| formula | space group | system | measured | functional | remark | result |
|---|---|---|---|---|---|---|
| hexagonal molybdenum monoarsenide | #194 | - | - | DFT (LDA) | - | density 9.079 g/cm³; mean distance to the nearest neighbour 2.528 Å; lattice constant a 3.288 Å; lattice constant c 6.675 Å; mean distance from the As site to its 6 nearest neighbours 2.528 Å |
| trigonal In₂AlGaAs₄ | #156 | pressure: 1.5 GPa | - | DFT-HSE06 | - | calculated smallest direct gap 0.952 eV |
| NbWTe4 | P-6m2 | -3% biaxial strain in the (0001) plane, other dimensions held | - | rev-vdW-DF2 | - | density of states within about 0.2 eV of the Fermi level 0.694 states/eV per atom; energy relative to the unstrained cell 24.05 meV/atom; mean in-plane stress, positive in tension -4.791 GPa |
| trigonal W₂Mo₂SeTe₇ | #156 | - | - | DFT-r2SCAN | - | calculated smallest direct gap 0.850 eV |
| hcp cobalt | - | - | transverse speed of sound 3000 m/s, Debye temperature 445 K (compiled low-temperature limit) | DFT (LDA) | - | transverse speed of sound in a polycrystal 3.626 km/s; elastic Debye temperature 557.2 K |
| orthorhombic TaW₂ReSe₈ | #25 | - | - | DFT (LDA) | doubtful: it includes the strain energy of another functional's geometry | energy of formation -0.55 eV/atom |
| rock-salt NaBr | Fm-3m | at 6 GPa | NaBr (Fm-3m) at ambient pressure: volume 26.65 Å³/atom (305 K, diffraction) | PET-OMAD-S+D3(BJ) (machine-learned potential) | - | volume 20.9 Å³/atom |
| orthorhombic SrBiO₂I | #63 | -0.5% uniaxial strain parallel to [100] | - | HSE06@PBE | - | calculated band gap 3.81 eV |
| CaBe2Ge2 | P4/nmm | - | - | DFT-PBE | - | energy of formation -0.27 eV/atom |
| ZrTaCN | P4/mmm | +0.8% uniaxial strain along [001] | - | SevenNet-l3i5 (machine-learned potential) | - | energy relative to the unstrained cell 1.022 meV/atom; uniaxial stress, positive in tension 3.440 GPa |
| rhombohedral In₃GaS₆ | #146 | +1.5% uniaxial strain parallel to [11-20] | - | DFT-PBE | - | lattice constant a 6.541 Å; lattice constant c 17.55 Å; density 4.595 g/cm³; mean distance to the nearest neighbour 2.523 Å; shortest distance from Ga to its first shell of neighbours 2.435 Å; longest distance from Ga to its first shell of neighbours 2.618 Å |
| monoclinic Sc₃AlN₄ | #12 | - | - | DFT-PBEsol | - | energy of formation -1.81 eV/atom |
| Cs2Te3 | Cmc21 | - | - | DFT-PBEsol | - | mean electron mass 0.57 m_e |
| orthorhombic Ag₂CuSn | #25 | pressure: 5 GPa | - | DFT-PBE | - | longest distance from Ag to its first shell of neighbours 2.981 Å; change in volume -4.970 % |
| hexagonal GaVO₂Se₂ | #187 | at the lattice parameters of InVO₂Se₂ | - | PBE+D3(BJ) | - | net moment 0.08 μB/atom |
| NaLiFeO2 | Cmc21 | - | - | DFT-r2SCAN | - | net moment 0.80 μB/atom |